Computed values

Calculations on NbAuGa (space group P63/mmc) with PBEsol yield a volume of 16.4 Å³/atom.

Calculations on NbRu5Al4 (space group P4/mmm) with HSE06 yield a volume of 13.7 Å³/atom.

With PET-OMat-S (machine-learned potential), we obtain for UGa2 (space group P6/mmm) (remark: doubtful: the cell's symmetry or starting geometry may have kept it from a lower structure) a volume of 19.0 Å³/atom. Experimentally, it has a volume of 20.52 Å³/atom (diffraction).

Calculations on In5N4P (space group I-4m2) with MACE-MPA-0 (machine-learned potential) yield a volume of 17.9 Å³/atom.

Calculations on Sb2AsS2 (space group C2/m) (+3% biaxial strain in the (100) plane) with HSE06+D3 yield a volume of 25.1 Å³/atom. In the lab, unstrained Sb2AsS2 (C2/m) shows a volume of 24.04 Å³/atom (diffraction).

With r²SCAN, we obtain for Ag4SiGeS6 (space group P1) (-1% [100] uniaxial strain) a volume of 21.6 Å³/atom.

With r²SCAN, we obtain for WC (space group P4/nmm) (+2.25% isotropic strain within the (100) plane) a volume of 10.8 Å³/atom. When unstrained WC (P-6m2) is measured, the volume is 10.38 Å³/atom (diffraction).

Calculations on V (space group Im-3m) (-2% isotropic strain within the (111) plane) with PBEsol yield a volume of 12.8 Å³/atom. In the lab, unstrained V (Im-3m) shows a volume of 13.73 Å³/atom (diffraction).

Calculations on In3PSb2 (space group Cm) with PBEsol yield a volume of 25.2 Å³/atom.

Calculations on SnF4 (space group C2/c) with HSE06+D3 yield a volume of 11.2 Å³/atom. Experiment gives SnF4 (I4/mmm) a volume of 13.01 Å³/atom (diffraction).

Calculations on SrRh2SiGe (space group P4/nmm) with HSE06 yield a volume of 17.9 Å³/atom.

Calculations on Fe2In3 (space group P-3m1) with HSE06 yield a volume of 20.1 Å³/atom.

Calculations on CrFeH (space group Pmma) with PET-MAD-S 1.6 (machine-learned potential) yield a volume of 7.7 Å³/atom.

With r²SCAN, we obtain for Li2PbSnO4 (space group P-6m2) a volume of 14.4 Å³/atom.

With r²SCAN, we obtain for Sn6Ge5Si5 (space group P3m1) a volume of 26.2 Å³/atom.

Calculations on CaPb2SnTe3S (space group Pm) with r²SCAN yield a volume of 32.3 Å³/atom.

With PET-OMAD-S (machine-learned potential), we obtain for L12 YAl3 (space group Pm-3m) a volume of 18.9 Å³/atom.

Calculations on Y3GeS2 (space group C2/c) with MACE-MPA-0 (machine-learned potential) yield a volume of 22.7 Å³/atom.

With PET-OMAD-S (machine-learned potential), we obtain for Ta3V3N10 (space group Amm2) (+1% isotropic strain within the (001) plane) a volume of 11.7 Å³/atom.

With MS-B86bl, we obtain for Mn5Ru (space group P-62m) a volume of 10.9 Å³/atom.

With HSE06, we obtain for UPd2Al3 (space group P6/mmm) (remark: not the ground state) a volume of 17.8 Å³/atom.

Calculations on Sc4PtNi2Ga (space group R-3m) with r²SCAN yield a volume of 17.0 Å³/atom.

Calculations on Ta3MoN2 (space group P3m1) (-3% isotropic strain within the (0001) plane) with r2SCAN+SOC yield a volume of 12.8 Å³/atom.

Calculations on Zr4FeGa (space group P4/mcc) with PBEsol yield a volume of 18.9 Å³/atom.